Computed values

When Pb2H2O2ClBr (P3m1) is calculated with OFR2, the hole eff. mass (directional harmonic avg.) is 1.780 m₀. When tetragonal InAlPSb (P-4m2, tetragonal) is calculated with PET-OMAD-S (machine-learned potential), the average volume per atom is 27 Å³/atom. We ran DFT (PBEsol) on D03 trimanganese silicide (remark: doubtful; without LO-TO splitting) and found that its highest phonon wavenumber at q = 0 (without LO–TO splitting) is 366 1/cm. When monoclinic C3BrN (P2_1/m, monoclinic) is calculated with HSE06+D3, the theoretical lowest direct bandgap is 4.888 eV. We ran DFT (PBEsol) on rhombohedral scandium sesquisulfide (Sc2S3) (R-3c, rhombohedral) (+1.6% biaxial (11-20) strain at constant perpendicular cell length) and found that its lowest ω_opt(Γ) (< 0 if imaginary) is 111.3 1/cm, its direction-averaged optical dielectric constant is 8.640 and its directionally averaged long-wavelength refractive index is 2.939. We ran HSE06+D3(BJ) on HfSnPtSe6 (R3) (+2.4% biaxial strain in the (0001) plane) (remark: without LO-TO splitting) and found that its highest phonon wavenumber at q = 0 (without LO–TO splitting) is 232 1/cm. We ran HSE06 hybrid DFT on WC-type zirconium monotelluride (+0.75% axial strain in the [11-20] direction) and found that its average volume per atom is 24 Å³/atom. Experimentally, unstrained ZrTe (P-6m2) has a volume of 23.68 Å³/atom (diffraction). We ran MACE-MPA-0 (machine-learned potential) on KIrS2 (R-3m) and found that its lowest ω_opt(Γ) (< 0 if imaginary) is -61.62 1/cm. We ran DFT-LDA on rhombohedral Zr2ZnGa3 (R-3m, rhombohedral) and found that its N(E) within ~0.2 eV of E_F is 0.527 states/eV per atom. When tetragonal GaAlN2 (P4/mmm, tetragonal) ((100) plane strained biaxially by +2%) is calculated with HSE06+BSE, the 589 nm refractive index with excitonic contributions included is 2.585. We ran r2SCAN meta-GGA on rhombohedral LaAuSeTe (R-3m, rhombohedral) and found that its lowest ω_opt(Γ) (< 0 if imaginary) is 25.30 1/cm. When monoclinic ZrTeS4 (C2/m, monoclinic) is calculated with HSE06+D3, the lowest ω_opt(Γ) (< 0 if imaginary) is -67.74 1/cm. We ran rev-vdW-DF2 on triclinic Zn2GeSiSbP3 (P1, triclinic) (remark: doubtful: it includes the strain energy of another functional's geometry) and found that its formation energy per atom is -0.1 eV atom⁻¹. We ran DFT-LDA on zinc-blende CdSe (F-43m) (+3% uniaxial strain along [110], other dimensions held) (remark: without LO-TO splitting) and found that its highest phonon wavenumber at q = 0 (without LO–TO splitting) is 170 1/cm. Experimentally, unstrained CdSe (zincblende, F-43m) has a zone-centre TO phonon of 169 cm⁻¹ (300 K). When trigonal CsSrTlI6 (P312, trigonal) (keeping the CsSrInI6 lattice) is calculated with HSE06 hybrid DFT, the theoretical lowest direct bandgap is 1.814 eV. When tetragonal Ti3Ru (P4/mmm, tetragonal) is calculated with DFT (PBEsol), the phonon contribution to the basal-plane electrical resistivity at room temperature is 31.78 μΩ-cm, the c-axis resistivity due to electron-phonon scattering at room temperature is 49.37 μΩ-cm, the electron-phonon coupling constant λ is 0.814 and the electron mean free path (EMFP) at room temperature is 2.632 nm. When hexagonal Ti4CuAlN2 (P-6m2, hexagonal) is calculated with PBEsol+DMFT, the largest screened d-shell local moment in the paramagnetic phase is 0.091 μB, the largest instantaneous d-electron local moment is 1.556 μB and the effective mass enhancement is 1.155. We ran LDA (VWN) on orthorhombic indium orthovanadate and found that its theoretical VBM–CBM gap is 3.1 eV. We ran r²SCAN+D4 on cubic Rb2LuInI6 (Fm-3m, cubic) and found that its average volume per atom is 48 Å³/atom. We ran BEEF-vdW on tetragonal Y3RhZn2 (P4/mmm, tetragonal) and found that its formation energy per atom is -0.6 eV atom⁻¹. When tetragonal KNaZrCl6 (I-4, tetragonal) is calculated with r²SCAN+D3(BJ)-ATM, the average volume per atom is 27 Å³/atom. We ran PET-MAD-S 1.6 (machine-learned potential) on monoclinic CdZn3Se2STe (Cm, monoclinic) and found that its lowest ω_opt(Γ) (< 0 if imaginary) is 57.43 1/cm. When LaTaO4 (Cmc21) is calculated with r2SCAN meta-GGA, the formation energy per atom is -3.5 eV atom⁻¹. We ran optPBE-vdW on triclinic Mg4AlGa3As4O4 (P1, triclinic) and found that its CBM effective mass is 0.15 m₀. When BaAlZn2Ga2 (P-3m1) is calculated with DFT (PBEsol), the average volume per atom is 21 Å³/atom. We ran DFT (PBEsol) on tetragonal tungstic oxide (P4/ncc, tetragonal) (+1.5% axial strain in the [110] direction) (remark: without LO-TO splitting) and found that its highest phonon wavenumber at q = 0 (without LO–TO splitting) is 1060 1/cm. We ran optPBE-vdW on trigonal Ti3TaGe2 (P-3m1, trigonal) and found that its formation energy per atom is -0.5 eV atom⁻¹. When tetragonal CuHg2InSe4 (I-4, tetragonal) is calculated with SevenNet-l3i5 (machine-learned potential) (remark: without LO-TO splitting), the highest phonon wavenumber at q = 0 (without LO–TO splitting) is 196 1/cm. When rhombohedral Lu2PbI2 (R-3m, rhombohedral) is calculated with r²SCAN+D3(BJ) (remark: without LO-TO splitting), the highest phonon wavenumber at q = 0 (without LO–TO splitting) is 142 1/cm. When monoclinic MgHgZnSe3 (Cm, monoclinic) is calculated with HSE06 hybrid DFT, the theoretical lowest direct bandgap is 1.738 eV. We ran PET-OMat-S (machine-learned potential) on orthorhombic Cr5Pt (Cmmm, orthorhombic) (remark: without LO-TO splitting) and found that its highest phonon wavenumber at q = 0 (without LO–TO splitting) is 280 1/cm. We ran MACE-MPA-0 (machine-learned potential) on orthorhombic SrCaHf2O6 (Imm2, orthorhombic) and found that its bulk modulus K is 160 GPa.